Calculated properties

DFT-PBEsol predicts that double perovskite Ca₂FeOsO₆ (P2₁/c, monoclinic) (remark: doubtful) has a largest spin moment on one atom of 3.557 μB.
TASK gives neutral H at an interstitial site in SrCoO₆At (P312, trigonal) (simulation box of 27 atoms) (remark: doubtful: differences from other cells or methods may come from unequal k-meshes, smearings or other settings) a largest spin moment on one atom of 3.209 μB.
DFT-r2SCAN predicts that a nanosheet of NpSeO₅ has a largest spin moment on one atom of 1.128 μB.
DFT-PBEsol predicts that the (100) face of UIr₂Ge₂ (P4/nmm, tetragonal) (4.1 Å thick layer) (remark: not the ground state; doubtful: the result may have an error that comes from the set-up or the analysis) has a largest spin moment on one atom of 1.313 μB.
DFT (LDA) gives a Ge-for-O substitution in AgNCO (P2₁/m, monoclinic) (sublattice concentration 1/8) (remark: doubtful: differences from other cells or methods may come from unequal k-meshes, smearings or other settings) a largest spin moment on one atom of 0.635 μB.
r²SCAN+rVV10 gives Cu₃Nb₂O₈ (P1̄, triclinic) (remark: not the ground state) a largest spin moment on one atom of 0.682 μB. Measurements on it find an ordered moment of 0.69 μB (triclinic, polar helicoidal magnetic phase, powder, for Cu, 1.6 K).
r²SCAN+rVV10 predicts that BaMnCO3F2 (P63/m) has a largest spin moment on one atom of 4.301 μB.
DFT-HSE06 gives the (100) face of Rb₂NiBr₅ (I4mm, tetragonal) (14.9 Å thick layer) a largest spin moment on one atom of 1.166 μB.
MVS predicts that the (112̄0) face of VFe₄AlSi₂ (R3̄m, rhombohedral) (3.9 Å thick layer) (remark: doubtful) has a largest spin moment on one atom of 2.739 μB.
r²SCAN+rVV10 gives the (100) face of TlCuBiCl₆ (C2, monoclinic) (3.5 Å thick layer) a largest spin moment on one atom of 0.562 μB.
RS-DDH gives a Cd-for-Sb substitution in Sr₂SbSnP (P1̄, triclinic) (sublattice concentration 1/6) (remark: doubtful: the result may have an error that comes from the set-up or the analysis) a largest spin moment on one atom of 0.072 μB.
DFT-PBEsol gives MnSeO₄ (manganese selenate) (Pnma, orthorhombic) (remark: not the ground state) a largest spin moment on one atom of 4.170 μB. In experiments on MnSeO4 (Pnma), the ordered moment is 4.95 μB (β, ZnSO4 type, for Mn, 5 K, neutron diffraction).
DFT-r2SCAN predicts that zircon-type holmium phosphate has a largest spin moment on one atom of 3.894 μB.
rVV10 predicts that a sheet of CuB2C8N8 (C2/m) (2 layers) has a largest spin moment on one atom of 0.699 μB.
DFT-PBEsol gives the (110) surface of HfCrRuAl (F-43m) (11.0 Å film) a largest spin moment on one atom of 3.078 μB.
DFT (LDA) predicts that ZnMn₂SnO₆ (R3, rhombohedral) has a largest spin moment on one atom of 4.411 μB.
DFT-PBEsol predicts that the (110) face of thortveitite-type thulium disilicate (5.3 Å thick layer) (remark: not the ground state) has a largest spin moment on one atom of 1.758 μB.
DFT-r2SCAN gives V₃O₇ (trivanadium heptoxide) (Pmmn, orthorhombic) a largest spin moment on one atom of 0.633 μB.
DFT-HSE06 predicts that BaCo₂F₆ (P3̄1m, trigonal) has a largest spin moment on one atom of 2.742 μB.
DFT-PBEsol gives the (001) face of HoB₁₂ (holmium dodecaboride) (Fm3̄m, cubic) (3.7 Å thick layer) a largest spin moment on one atom of 3.624 μB.
LDA+U predicts that Rb₂CuCl₂Br₂ (Cmce, orthorhombic) has a largest spin moment on one atom of 0.480 μB.
DFT-HSE06 predicts that the (100) face of La₃Mn₂N₅ (Immm, orthorhombic) (7.2 Å thick layer) (remark: not the ground state) has a largest spin moment on one atom of 3.032 μB.
HSE12s predicts that Ti₂Mo₂S₇Te (P3m1, trigonal) has a largest spin moment on one atom of 0.531 μB.
r²SCAN+D3(BJ) gives In substituting for Sn in Hf2ZrSnSe8 (P3m1) (1 in 4) a largest spin moment on one atom of 0.118 μB.
PBEsol+SOC gives Ba₂UMnO₆ (Fm3̄m, cubic) (remark: doubtful: the moment doesn't fit the electron count, so bands are partly filled on this k-mesh) a largest spin moment on one atom of 4.069 μB and a largest orbital moment on one atom, in size of 0.329 μB.
r²SCAN+rVV10 gives Cu6MnWSe8 (P-4m2) a largest spin moment on one atom of 3.585 μB.
DFT-r2SCAN gives the (112̄0) face of Ta₂VO₆ (P3̄1m, trigonal) (10.3 Å thick layer) a largest spin moment on one atom of 2.536 μB.
r²SCAN+rVV10 gives the (110) face of NiTaO₄ (I4₁md, tetragonal) (9.3 Å thick layer) a largest spin moment on one atom of 0.957 μB.
BEEF-vdW gives the (110) surface of TiAu2Cu (P4/mmm) (4.2 Å film) (remark: doubtful) a largest spin moment on one atom of 0.876 μB.
DFT-PBEsol gives a Cd-for-Ir substitution in Cs₂KIrF₆ (Fm3̄m, cubic) (sublattice concentration 1/4) (remark: doubtful: the run may have ended in a false, metastable or unconverged electronic or spin state) a largest spin moment on one atom of 0.201 μB.
DFT-r2SCAN predicts that a Ta-for-vanadium substitution in VAl₄O₇ (Cmcm, orthorhombic) (sublattice concentration 1/4) has a largest spin moment on one atom of 2.415 μB.
DFT-r2SCAN gives TiHf₂NbO₈ (Cmmm, orthorhombic) a largest spin moment on one atom of 0.696 μB.